| compound | symmetry | case | method | remark | result | experiment |
|---|---|---|---|---|---|---|
| ZnTe (110) surface | - | film thickness 4.4 Å | PBE | - | ionization potential 5.40 eV | ionisation energy 5.75 eV ((110) face) |
| rhombohedral AlBN2 (11-20) surface | R3m, #160 | film thickness 8.6 Å | PBE | - | surface energy 1.13 J/m² | - |
| Sc2InAlO6 | R3 | - | PBE | - | lattice constant a 5.268 Å; lattice constant c 14.17 Å | - |
| rhombohedral SnGe (0001) surface | R-3m, #166 | film thickness: 7.1 Å, termination: H | PBEsol | doubtful: the gap is so narrow that the bands may be crossed or inverted | computed band gap 0.13 eV | - |
| FeSi-type RhSn (001) surface | - | film thickness 10.3 Å | r2SCAN | - | density of states within about 0.2 eV of the Fermi level 0.495 states/eV per atom | - |
| tetragonal NbN | I41md, #109 | Si_N center, 1/18 substitution | PBE | - | computed gap between filled and empty levels 0.000 eV | - |
| trigonal TiNbAlC (11-20) surface | P-3m1, #164 | film thickness 6.1 Å | PBE | - | computed band gap 0.00 eV | - |
| orthorhombic Nb2AsP (010) surface | Imm2, #44 | film thickness 5.1 Å | PBE | - | density of states within about 0.2 eV of the Fermi level 0.930 states/eV per atom | - |